First-principles data

Cu2OSe [P3m1] was studied in MACE-MPA-0 (machine-learned potential), where its ΔEf equals -0.25 eV/atom. Within DFT (PBE), rock salt lutetium monotelluride [Fm-3m, no. 225] (remark: without LO-TO splitting) is found to have a maximum zone-center phonon frequency (no LO-TO splitting) of 142 cm^-1. Within rigid-ion Morse (force field), orthorhombic BaSrZr₂O₆ [Imm2, no. 44] is found to have a lowest Γ-point phonon frequency excluding acoustic modes (imaginary reported as negative) of 14.17 cm^-1. Within DFT (PBEsol), monoclinic Li₂ScTaS₄ [P2/m, no. 10] is found to have an electronic density of states near the Fermi level (within about 0.2 eV) of 0.358 states/eV per atom. Within PBE+SOC, gamma′-TaCo₃ is found to have an electronic density of states near the Fermi level (within about 0.2 eV) of 0.907 states/eV per atom and a mean carrier speed at the Fermi energy of 2.667 10⁵ m/s. monoclinic Zr₂CoCu [Pm, no. 6] (under uniaxial strain of -1.5% in the [001] direction) was studied in DFT (PBEsol), where its unit-cell parameter a equals 3.284 angstrom, its b-axis lattice constant equals 4.066 angstrom, its unit-cell edge length c equals 5.116 angstrom, its density equals 7.716 g/cm3, its average nearest-neighbor distance equals 2.624 angstrom and its shortest Co nearest-neighbour distance equals 2.575 angstrom. cubic InAl₃As₄ [P-43m, no. 215] (under uniaxial strain of +1.5% in the [001] direction) was studied in RPBE, where its electron effective mass m* equals 0.09 m0. Within DFT (r2SCAN), CsRbO [F-43m] (-1.5% biaxial strain in the (001) plane) (remark: doubtful) is found to have a hole effective mass (harmonic mean over directions) of 2.530 m0. Within DFT (r2SCAN), a sheet of Hf2ZrS2Se4 (+2.25% uniaxial strain in its plane, at right angles to a shortest lattice vector, other dimensions held) is found to have a hole effective mass (harmonic mean over directions) of 0.229 m0, an energy difference ΔE with respect to the unstrained lattice of 4.743 meV/atom and a uniaxial membrane stress (negative in compression) of 1.633 N/m. Within HSE06@PBE, CaF2 [Fm-3m] is found to have a calculated minimum direct band gap of 10.11 eV. In the lab, CaF2 (Fm-3m) shows a smallest direct gap of 12.1 eV (far-UV reflectance). A two-dimensional crystal of chromium(III) chloride (CrCl₃) was studied in hybrid DFT (HSE06), where its maximum local spin moment equals 2.750 μ_B. antiperovskite Cr₃GaN was studied in SevenNet-0 (machine-learned potential), where its bulk modulus B equals 224 GPa. tetragonal SrAl₂PbO₆ [P4/mmm, no. 123] was studied in DFT (PBEsol), where its V/N equals 10.9 Å3/atom. Within PW91, Sc2PCl3 [P4/mmm] (+1.5% uniaxial strain along [110]) is found to have an electronic density of states near the Fermi level (within about 0.2 eV) of 0.365 states/eV per atom, an energy difference ΔE with respect to the unstrained lattice of 1.612 meV/atom and a uniaxial stress (tension positive) of 1.434 GPa. Within MACE-MPA-0 (machine-learned potential), monoclinic MoFeB₈ [C2/m, no. 12] (under uniaxial strain of -0.75% in the [010] direction) is found to have a V/N of 7.9 Å3/atom. kesterite-type CZTS (ε_biax = +2% in the (001) plane) was studied in DFT (PBEsol), where its V/N equals 19.8 Å3/atom. Experiment gives unstrained Cu2ZnSnS4 (I-4) a volume of 20.02 Å³/atom (293 K, diffraction). A two-dimensional crystal of ZrPtS₂Se₂ (-0.75% in-plane biaxial strain) was studied in DFT (r2SCAN) (remark: doubtful), where its E_vac − E_CBM equals 4.86 eV. Within DFT-LDA, InAl3Sb4 [R3m] is found to have a lowest Γ-point phonon frequency excluding acoustic modes (imaginary reported as negative) of 32.62 cm^-1. NaNbN2 [R-3m] (+2% uniaxial strain along [1-100], other dimensions held) was studied in optB88-vdW, where its energy difference ΔE with respect to the unstrained lattice equals 5.733 meV/atom and its uniaxial stress (tension positive) equals 7.456 GPa. monoclinic ZrTiNb₄N₆ [C2, no. 5] (ε_biax = -0.8% in the (001) plane) was studied in DFT (r2SCAN), where its V/N equals 10.7 Å3/atom. trigonal YAlN₂ [P3m1, no. 156] was studied in DFT (PBEsol), where its ΘD (elastic) equals 428.9 K. Within PBE+D3, trigonal Ga₄Te₂SeS [P3m1, no. 156] is found to have a ΔEf of -0.46 eV/atom. Within optB88-vdW, BaSrHfTiO6 [Pmm2] (-4.5% biaxial strain in the (001) plane) is found to have a calculated Eg of 2.93 eV. Within DFT (PBE), orthorhombic CaHgF₄ [Cmmm, no. 65] (remark: doubtful) is found to have a hole effective mass (harmonic mean over directions) of 2.346 m0. A two-dimensional crystal of hafnia (HfO₂) was studied in PET-OMAD-S (machine-learned potential), where its lowest Γ-point phonon frequency excluding acoustic modes (imaginary reported as negative) equals 261.6 cm^-1. Within WC, monoclinic HfTi₃Si₄ [P2₁/m, no. 11] (ordered P21/m structure with 30% unlike-atom pairs) (remark: doubtful: it includes the strain energy of another functional's geometry) is found to have an energy per atom referenced to the Pm atomic arrangement of 2.920 meV/atom. Within PW91, rhombohedral B₂CS [R3m, no. 160] (under an applied pressure of 4.5 GPa) is found to have a V/N of 8.9 Å3/atom. tetragonal ScInAl₂N₄ [I-4, no. 82] (uniaxial [001] strain of +2.4%, laterally clamped) was studied in hybrid DFT (HSE06), where its calculated Eg equals 3.61 eV. tetragonal Mg₂PdZn [P4/mmm, no. 123] (under uniaxial strain of -1% in the [110] direction) was studied in DFT (PBEsol), where its electronic density of states near the Fermi level (within about 0.2 eV) equals 0.304 states/eV per atom, its energy difference ΔE with respect to the unstrained lattice equals 0.757 meV/atom and its uniaxial stress (tension positive) equals -1.272 GPa. Within DFT (PBE), tetragonal K₂PbSnBr₆ [P4/mmm, no. 123] (under an applied pressure of 0.5 GPa) is found to have a ΔV/V of -2.465 %. Within DFT (PBE), cubic zirconium carbide (ZrC) [Fm-3m, no. 225] (with the lattice vectors of TaC) is found to have an electronic density of states near the Fermi level (within about 0.2 eV) of 0.135 states/eV per atom. Within DFT (PBE), orthorhombic Pt₄Co₂Ge₃ [Amm2, no. 38] is found to have a unit-cell parameter a of 3.676 angstrom, a b-axis lattice constant of 10.91 angstrom, a unit-cell edge length c of 6.553 angstrom, a density of 14.10 g/cm3, an average nearest-neighbor distance of 2.439 angstrom and a shortest Ge nearest-neighbour distance of 2.376 angstrom.